First-principles data

| formula | space group | case | method | remark | result | measured |
|---|---|---|---|---|---|---|
| Ru3Rh2Co2 | C2/m | - | MACE-MPA-0 (machine-learned potential) | - | Hill shear modulus 146.5 GPa; E_VRH 371.9 GPa; ν (Hill average) 0.270; polycrystalline longitudinal sound velocity 6.442 km/s; speed of sound (shear waves, polycrystal) 3.619 km/s; elastic Debye temperature θD 506.0 K | - |
| PtMo2VS8 | P2/m, #10 | using the VMo2PtSe8 cell parameters | rev-vdW-DF2 | - | computed bandgap 0.00 eV | - |
| Cu5NiRh | Cm, #8 | - | DFT-r2SCAN | - | average DOS within approximately ±0.2 eV of the Fermi level 0.517 states/eV per atom; spin polarisation of the electronic states near the Fermi level -4.94 %; largest local magnetic moment (spin contribution) 0.491 μB | - |
| Al2AuLiSe4 | I-42m, #121 | - | BLYP | - | elastic constant C33 58.84 GPa; elastic constant C44 22.27 GPa; ν (Hill average) 0.304; polycrystalline longitudinal sound velocity 3.847 km/s; speed of sound (shear waves, polycrystal) 2.041 km/s; elastic Debye temperature θD 229.6 K | - |
| ZnSn4Te5 | R-3m, #166 | - | PET-OMat-S (machine-learned potential) | - | elastic constant C11 44.34 GPa; elastic constant C12 42.77 GPa; elastic constant C13 32.76 GPa; elastic constant C33 59.64 GPa; elastic constant C44 9.15 GPa | - |
| BaSrFe4O8 | P-31m | - | DFT-PBEsol | not the ground state | total magnetic moment per atom 1.41 μB/atom | - |
| In2AgBr7 | R-3m, #166 | - | vdW-DF-cx | - | average DOS within approximately ±0.2 eV of the Fermi level 0.518 states/eV per atom | - |
| CrKRb2I6 | P-3m1, #164 | - | PBEsol+DMFT | - | largest paramagnetic-state d-shell local moment at long times 3.396 μB; max. instantaneous d moment 3.574 μB | - |
| alpha-MoO3 | Pnma | - | rev-vdW-DF2 | - | average volume per atom 12.8 Å^3/atom | volume = 12.69 Å³/atom (diffraction) |
| C10Br8N2 | P21/c, #14 | - | r²SCAN+rVV10+SOC | - | E_form 0.33 eV atom⁻¹ | - |
| AlLu3O | Pm-3m, #221 | - | DFT-r2SCAN | - | E_form -1.41 eV atom⁻¹ | - |
| AlAg4 | R-3m, #166 | - | BEEF-vdW | - | E_form 0.00 eV atom⁻¹ | - |